r2SCAN+rVV10 gives Hg$_{24}$Cd$_7$TiSe$_{32}$ (mercury cadmium titanium selenide) (space group No. 8) a bulk modulus B of 50 GPa.
r2SCAN+rVV10 predicts that trirutile magnesium tantalate has a bulk modulus B of 200 GPa. Experiment gives MgTa2O6 (P42/mnm) a bulk modulus of 205.8 GPa (powder, high-pressure synchrotron X-ray diffraction).
PBEsol gives Fe$_6$ZnInN$_2$ (iron zinc indium nitride) (space group No. 225) a bulk modulus B of 207 GPa.
r2SCAN predicts that La$_2$Si$_3$O$_9$ (space group No. 176) has a bulk modulus B of 60 GPa.
r2SCAN+rVV10 gives intermetallic LaSc$_4$Au$_5$ (space group No. 123) a bulk modulus B of 110 GPa.
r2SCAN predicts that BaInAlTe$_4$ (barium indium aluminum telluride) (space group No. 23) has a bulk modulus B of 23 GPa.
r2SCAN+rVV10 gives intermetallic Eu$_2$Y (space group No. 139) a bulk modulus B of 21 GPa.
PBEsol gives ScHf$_2$N$_3$ (scandium hafnium nitride) (space group No. 164) a bulk modulus B of 258 GPa.
r2SCAN+U+rVV10 predicts that Zn$_2$Mo$_3$O$_8$ (zinc molybdenum oxide) (space group No. 186) has a bulk modulus B of 197 GPa.
r2SCAN gives MoSI (space group F-43m) a bulk modulus B of 49 GPa.
r2SCAN gives Sr$_2$HfS$_4$ (strontium hafnium sulfide) (space group No. 55) a bulk modulus B of 58 GPa.
r2SCAN+U gives Mn$_3$WO$_6$ (manganese tungsten oxide) (space group No. 148) a bulk modulus B of 138 GPa.